Computed values

Crystal; Space group; System; Method; Remark; Result; measured
cadmium indium selenide CdIn2Se4; I422; -; WC; -; formation enthalpy -0.32 eV/atom; -
Al3NPAs; P3m1; -1% strain applied along the [1-100] axis; DFT-PBEsol; -; lowest Γ-point phonon frequency excluding acoustic modes (imaginary reported as negative) 46.64 cm^-1; -
ZnAl2O4 spinel; Fd-3m; -; DFT-PBEsol; -; volume per atom 9.5 Å³/atom; volume = 9.46 Å³/atom (diffraction)
Hf-Zr-Au compound HfZrAu2; P4mm; -; DFT-r2SCAN; -; formation enthalpy -0.60 eV/atom; -
TaPtAl; F-43m; -; DFT-PBEsol; doubtful; "mean electronic dielectric constant ε∞ 23.73; average lattice thermal conductivity at 300 K 54.48 W/(m·K); average κL at 300 K (isotopically pure) 55.15 W/(m·K); zero-frequency electronic refractive index (directional average) 4.872"; -
calcium gold arsenide Ca2AuAs; Fm-3m; -; optB88-vdW; -; volume per atom 23.5 Å³/atom; -
gamma′-Ni3Al; -; +2% strain applied along the [001] axis; PET-OMat-S (machine-learned potential); -; "energy difference ΔE with respect to the unstrained lattice 1.741 meV per atom; σ (uniaxial, tension positive) 2.585 GPa"; -
CaZn3S2Se2; R3m; -; DFT-HSE06; -; formation enthalpy -1.09 eV/atom; -
Li2ClBr; P-4m2; 2 GPa; DD-r²SCANH; -; theoretical lowest direct band-gap energy E_dir 8.558 eV; -
Tl3InP2Bi2; C2; -; DFT-PBEsol; "doubtful: differences from other cells or methods may come from unequal k-meshes, smearings or other settings; without LO-TO splitting"; maximum zone-center phonon frequency (no LO-TO splitting) 289 cm^-1; -
Ti-Ni-Cu compound Ti4Ni3Cu; Pmmm; -; DFT-r2SCAN; -; volume per atom 13.6 Å³/atom; -
niobium zirconium carbide Nb2Zr2C3; R3m; -; PET-OMAD-S (machine-learned potential); -; volume per atom 13.3 Å³/atom; -